Computed values

Calculations on NiPtAgCuAl4 (Pmm2, orthorhombic) with MS2 yield a density of states N(E) averaged over approximately EF ± 0.2 eV of 0.270 states/eV per atom.

Calculations on FeCo3Ge (Cmcm) (at 2 GPa) with DFT (r2SCAN) yield a distance from germanium to the furthest atom in its first coordination sphere of 2.459 Å and a dilatation ΔV/V of -1.016 %.

Calculations on Li2CdSTe (P3m1) (+4.5% biaxial strain in the (0001) plane) with DD-RSH-CAM yield a calculated direct band gap of 2.697 eV.

Calculations on Co3Sn2 (P4/mmm) (on the lattice of Co3Ga2) with optPBE-vdW (remark: doubtful) yield a density of states N(E) averaged over approximately EF ± 0.2 eV of 0.993 states/eV per atom and a spin polarization ratio near the Fermi energy of -47.81 %.

In experiments on InGaS3 (P61), a = 6.6, c = 17.9 Å (hexagonal, single crystal, 100 K, single-crystal X-ray diffraction). Calculations on InGaS3 (P6_1, hexagonal) with hybrid DFT (HSE06) yield an a of 6.790 Å, a lattice constant c of 18.14 Å, a calculated density of 3.863 g/cm^3, a mean nearest-neighbour distance of 2.312 Å, a minimum first-shell distance around S of 2.251 Å and a distance from sulfur to the furthest atom in its first coordination sphere of 2.692 Å.

With MACE-MPA-0 (machine-learned potential), we obtain for AgSmS2 (R-3m, rhombohedral) a formation energy from the elements of -1.27 eV per atom.

Calculations on Zr2Pt6B (Fm-3m, cubic) with DFT (LDA) (remark: doubtful: it includes the strain energy of another functional's geometry) yield a formation energy from the elements of -0.75 eV per atom.

Calculations on Ir2Te (P6_3/mmc, hexagonal) with DFT (PBEsol) yield a calculated Eg of 0.00 eV.

Calculations on MnCo2Zn3 (Cmmm, orthorhombic) with MACE-MPA-0 (machine-learned potential) yield a cell volume per atom of 12.8 Å3/atom.

Calculations on Sc3BiTe2 (Immm) with TASK yield a density of states N(E) averaged over approximately EF ± 0.2 eV of 0.636 states/eV per atom.

Calculations on α-PbO (P4/nmm, tetragonal) (+2% [110] uniaxial strain, lateral dimensions fixed) with r2SCAN+rVV10 yield a mean nearest-neighbour distance of 2.326 Å, a minimum first-shell distance around Pb of 2.326 Å and a distance from lead to the furthest atom in its first coordination sphere of 2.326 Å.

Calculations on Al8PAs3Sb4 (C2, monoclinic) with DFT (r2SCAN) yield a harmonic mean of the directional hole effective masses of 0.280 m_e.

With r2SCAN-L, we obtain for SrCd2YTe4 (Imma, orthorhombic) (Imma ordering, 62% unlike pairs) a density of states N(E) averaged over approximately EF ± 0.4 eV of 0.445 states/eV per atom.

Calculations on Ba3ZnO4 (R-3c) with DD-PBE0 yield a calculated direct band gap of 4.028 eV.

With PET-MAD-S 1.6 (machine-learned potential), we obtain for Hf3SiO (Cmcm, orthorhombic) a cell volume per atom of 15.8 Å3/atom.

With DFT (PBEsol), we obtain for Ti5Mo4Ni (P4/mmm) a cell volume per atom of 14.9 Å3/atom.

Calculations on Fe14AlSn (Cmmm, orthorhombic) (ε_biax = +2% in the (010) plane, all other strains zero) with DFT (PBEsol) yield a mean nearest-neighbour distance of 2.454 Å, a minimum first-shell distance around Al of 2.488 Å and a distance from aluminum to the furthest atom in its first coordination sphere of 2.967 Å.

Experimentally, Cu (Fm-3m) has a volume of 11.79 Å³/atom (293 K, diffraction). With hybrid DFT (HSE06), we obtain for hcp Cu a cell volume per atom of 12.0 Å3/atom.

Calculations on NaHgPS4 (I-4, tetragonal) with DFT (PBEsol) yield an electron effective mass of 0.43 m_e.

With hybrid DFT (HSE06), we obtain for Ag2SnSiTe4 (Fmm2, orthorhombic) (remark: doubtful) a calculated Eg of 0.49 eV.

Calculations on In5GaP6 (P3m1, trigonal) ((0001)-plane biaxial strain: -2%) with PET-OMat-S (machine-learned potential) yield an elastic strain energy of 8.781 meV atom⁻¹ and an average in-plane normal stress (+ tensile, − compressive) of -2.821 GPa.

Calculations on Au5NiSb (P4/mmm, tetragonal) (in the unit cell of Au5NiAs) with PET-OMat-S (machine-learned potential) yield an elastic stiffness coefficient c44 of 41.03 GPa, a Poisson's ratio (Hill) of 0.407, a longitudinal wave velocity of the polycrystalline aggregate of 3.420 km/s, a polycrystalline transverse sound velocity of 1.352 km/s and an elastic-constant Debye temperature TD of 173.4 K.

With OFR2, we obtain for BeAu2F4 (I-42m, tetragonal) a formation energy from the elements of -1.44 eV per atom.

Calculations on In2Al4As5P (P3m1, trigonal) with DFT (r2SCAN) yield an elastic stiffness coefficient c13 of 34.77 GPa, an elastic stiffness coefficient c33 of 152.0 GPa, an elastic stiffness coefficient c44 of 31.18 GPa, a Poisson's ratio (Hill) of 0.271, a theoretical Vickers hardness (Hv, empirical model) of 5.815 GPa and a longitudinal wave velocity of the polycrystalline aggregate of 5.368 km/s.

With DFT (PBEsol), we obtain for tetragonal LaVO4 a shear modulus (VRH average) of 34.82 GPa, an aggregate Young's modulus Y (VRH) of 94.97 GPa, an elastic stiffness coefficient c11 of 198.8 GPa, an elastic stiffness coefficient c12 of 38.26 GPa and an elastic stiffness coefficient c13 of 77.88 GPa.

Calculations on V2MoO8 (Cmm2, orthorhombic) (+1.5% uniaxial deformation along [100]) with PBEsol+U yield a harmonic mean of the directional hole effective masses of 1.932 m_e, an elastic strain energy of 2.326 meV atom⁻¹ and a uniaxial normal stress (compression negative) of 3.958 GPa.

Calculations on Y4Sb3Bi (Cmmm, orthorhombic) with PET-OMat-S (machine-learned potential) yield a formation energy from the elements of -1.09 eV per atom.

Calculations on Mg2Hg2Zn3CuS8 (Pm, monoclinic) (in the unit cell of Mg2Hg2Zn3CdS8) with PBEsol+D3(BJ) yield a density of states N(E) averaged over approximately EF ± 0.4 eV of 0.317 states/eV per atom.

Calculations on Ba3Sr3Pb2SbGe3 (C2, monoclinic) ((010)-plane biaxial strain: -1%) with DFT (PBEsol) yield a density of states N(E) averaged over approximately EF ± 0.4 eV of 0.541 states/eV per atom, an elastic strain energy of 1.559 meV atom⁻¹ and an average in-plane normal stress (+ tensile, − compressive) of -0.771 GPa.

Calculations on Sc4CoPt3 (Pmm2, orthorhombic) with DFT (PBEsol) yield a formation energy from the elements of -0.92 eV per atom.

When unstrained P (black phosphorus (orthorhombic), Cmce) is measured, the band gap is 0.33 eV (4.4 K, scanning tunneling spectroscopy). With PBE0, we obtain for P (R-3m, rhombohedral) (+2.4% uniaxial deformation along [0001]) a calculated Eg of 4.45 eV.

Calculations on Sc4ZrCd5 (P4/mmm) with hybrid DFT (HSE06) yield a calculated Eg of 0.00 eV.